How well do first-principles methods describe C3H6BiI2NS2 (C2/c)?

Volume
- calculated, r2SCAN+rVV10: 17.77 Å³/atom
- expt.: 17.77 Å³/atom (100 K, diffraction)